Calculated properties

Within r2SCAN, ZrCu$_{2}$Si$_{2}$ (space group Cmcm, orthorhombic) is found to have a shear modulus of 84 GPa and a Young's modulus E of 208 GPa.
Mn3Ni9Cd8In (space group Pm) was studied in r2SCAN (remark: the magnetic order is undecided), where its maximum local magnetic moment equals 3.68 μ_B, its magnetization equals 0.51 T, its magnitude of the spin polarisation of the Fermi-level density of states equals 2 % and its energy change from FM to the most stable non-FM ordering equals 3 meV per magnetic atom.
Within r2SCAN, α-Ga2O3 (space group R-3c) is found to have a bulk modulus B$_{0}$ of 235 GPa. Measurements on Ga2O3 (R-3c) find a bulk modulus of 220 GPa (powder, synchrotron X-ray diffraction in a diamond-anvil cell).
Within r2SCAN, Co₂ZnB₂ (space group Cmmm, no. 65) is found to have a volume per atom of 9.0 Å3/atom.
Within r²SCAN+rVV10, LaZn$_{2}$AlSi (space group Imm2, orthorhombic) is found to have a magnetic moment of 0.00 Bohr magnetons per atom.
SrMgB2O5 (space group P21) was studied in HSE06, where its calculated energy gap equals 6.82 eV.
Within HSE06+D3, Cs2NaLi4SbTe2 (space group R3m) is found to have a magnetic moment of 0.00 Bohr magnetons per atom.
The (310) surface of CaNi$_{2}$In$_{2}$ (space group C2/m, monoclinic) (spin-paired calculation) was studied in r2SCAN, where its surface energy equals 0.86 J m-2.
The (001) surface of BaLa$_{3}$Ga$_{4}$ (space group Pmmm, orthorhombic) (differently terminated) was studied in r²SCAN+rVV10, where its workfunction equals 2.50 eV.
NaLi$_{2}$Sb (space group Fm-3m, cubic) was studied in r²SCAN+rVV10, where its volume per atom equals 19.4 Å3/atom.
TlGa$_{2}$(BO$_{3}$)$_{3}$ (space group C2/c, monoclinic) was studied in r²SCAN+rVV10, where its magnetic moment equals 0.00 Bohr magnetons per atom.
Within r²SCAN+rVV10, Cs4NaBiNbO3 (space group Cmc21) is found to have a magnetic moment of 0.00 Bohr magnetons per atom.
ordered NbSe$_{0.5}$S$_{2.5}$ (space group P-1, triclinic) was studied in r²SCAN+rVV10, where its shear modulus equals 27 GPa and its Young's modulus E equals 67 GPa.
CaAs2O6 (space group P-31m) was studied in SCAN, where its density equals 4.61 g/cm³.
Within r²SCAN+rVV10, BaLaH$_{3}$O (space group P4/nmm, tetragonal) is found to have a magnetic moment of 0.00 Bohr magnetons per atom.
The (010) surface of FeNi$_{4}$N (space group Cmmm, orthorhombic) was studied in r2SCAN, where its workfunction equals 5.01 eV.
Li$_{5}$V$_{12}$O$_{30}$ (space group P2/m, monoclinic) was studied in r2SCAN, where its volume per atom equals 11.3 Å3/atom.
The (010) surface of AgSbSiO$_{5}$ (space group Pnna, orthorhombic) was studied in r2SCAN, where its surface energy equals 1.26 J m-2.
ordered Cd$_{0.25}$Zn$_{0.75}$Te (space group I-42m, tetragonal) was studied in r2SCAN, where its volume per atom equals 30.1 Å3/atom.
Lu15Co16Ni17 (space group R-3m) was studied in r2SCAN, where its formation energy equals -0.33 eV/atom.
Within r2SCAN, ThCuGeN (space group P4/nmm, tetragonal) is found to have a volume per atom of 17.7 Å3/atom.
Within r2SCAN, V$_{4}$B$_{11}$ (space group P6/mmm, hexagonal) is found to have a bulk modulus B$_{0}$ of 264 GPa.
Sc$_{4}$Zr$_{7}$Pb$_{2}$B$_{20}$ (space group P-6m2, hexagonal) was studied in r2SCAN, where its density equals 6.28 g/cm³, its signed distance to the hull of all other phases (positive above) equals 30 meV per atom, its cohesion energy equals 6.55 eV/atom and its density of states at the Fermi energy equals 0.20 per eV per atom.
Within r2SCAN, the (110) surface of Zr$_{3}$Ta$_{2}$Ga$_{3}$C (space group P4/mmm, tetragonal) is found to have a surface energy of 1.48 J m-2.
Within r²SCAN+U, Cs8Fe8SnSi15O48 (space group P1) (remark: the magnetic order is undecided) is found to have a maximum local magnetic moment of 3.83 μ_B, a magnetization of 0.00 T and an energy change from FM to the most stable non-FM ordering of -17 meV per magnetic atom.
LiMgScNb6O11 (space group P3m1) was studied in r2SCAN, where its formation energy equals -2.72 eV/atom.
Within r2SCAN, the (0001) surface of Tc3Ni (space group P63/mmc) (no spin) is found to have a surface energy of 2.75 J m-2.
Within HSE06, ordered BiHf$_{2.5}$Ti$_{8.5}$O$_{24}$ (space group P2, monoclinic) is found to have a magnetic moment of 0.00 Bohr magnetons per atom.
Within r²SCAN+rVV10, the (010) surface of Ba2InBi2F (space group P212121) is found to have a surface energy of 0.66 J m-2.
BaIr$_{2}$Si$_{2}$ (space group I4/mmm, tetragonal) was studied in r2SCAN, where its formation energy equals -0.90 eV/atom.
CaBe$_{2}$As$_{2}$ (space group P-3m1, trigonal) was studied in r2SCAN, where its density equals 3.92 g/cm³ and its cohesion energy equals 3.84 eV/atom.
Within r2SCAN, KCu$_{2}$PS$_{4}$ (space group Pbcm, orthorhombic) (spin-paired calculation) is found to have a density of 2.90 g/cm³ and a cohesion energy of 3.57 eV/atom.